First-principles data

Crystal, Symmetry, System, Theory, Remark, Result, measured
AsLiSe₂, C2/m, -, r²SCAN, -, computed VBM–CBM gap 0.5 eV, AsLiSe2 (Cc): band gap = 1.11 eV (powder)
HfO₄W, P4/mmm, -, rSCAN, -, N(E) within ~0.2 eV of E_F 0.630 states/eV per atom, -
3R-MoS2, R3m, +0.5% biaxial strain in the (0001) plane, PBE+D3(BJ), -, "direction-averaged hole mass m_h (harmonic mean) 0.658 m_e; strain energy E_s 0.640 meV/atom; average in-plane normal stress (+ tensile, − compressive) 1.391 GPa", "unstrained MoS2 (2H, P63/mmc): hole mass = 0.8 m_e (in the basal plane, 20 K, ARPES)"
BeF₆Pd, R-3, (0001) in-plane biaxial strain of -3.6%, GW (G0W0@PBE), -, computed VBM–CBM gap 3.8 eV, -
CdMoO₆Si, P312, uniaxial [1-100] strain of +1.2%, GGA-PBEsol, -, computed min. direct gap 2.105 eV, -
GeMg₂O₆Ti, R3, -, AM05, doubtful: it includes the strain energy of another functional's geometry, formation energy from the elements -2.5 eV per atom, -
HfO₆PbTi₂, P4/mmm, -, GGA-PBE, -, lowest ω_opt(Γ) (< 0 if imaginary) -201.4 cm^-1, -
HgTe₃Zn₂, P6₃mc, -, HSE06@PBE, -, computed VBM–CBM gap 1.1 eV, -
Pb3S2Se, P2/m, -, GGA-PBEsol, -, unit cell dimension a 7.302 Å; unit-cell edge length b 4.217 Å; c-axis length 10.33 Å; crystallographic density D_x 7.986 g/cm³; ⟨d_NN⟩ 2.965 Å; β (conventional cell) 90.00 °, -
NbCu, P63/mmc, -, r²SCAN, doubtful, N(E) within ~0.2 eV of E_F 0.528 states/eV per atom, -
ScSn2BiO6, Imm2, -3% biaxial strain in the (001) plane, GGA-PBE, -, conduction-band effective mass 0.63 m_e, -
InMnO₃, P6₃/mmc, (0001) in-plane biaxial strain of -2.4%, HSE, not the ground state, maximum site-projected spin moment 3.288 μB, "unstrained InMnO3 (hexagonal manganite, P63cm): ordered moment = 3.25 μB (for Mn, 1.5 K, neutron powder diffraction)"